3R-gallium selenide, +2% equibiaxial strain in (0001), other strain components zero by PBE0@PBE (remark: doubtful: the step to a band edge, which was taken from another method's bands, may not hold here) → calculated bandgap energy 1.37 eV [experimental value: unstrained GaSe (R3m): band gap = 2.0 eV]
GaSb (gallium antimonide) by LAK → calculated bandgap energy 0.17 eV [experimental value: band gap = 0.73 eV (zinc blende, 300 K, direct)]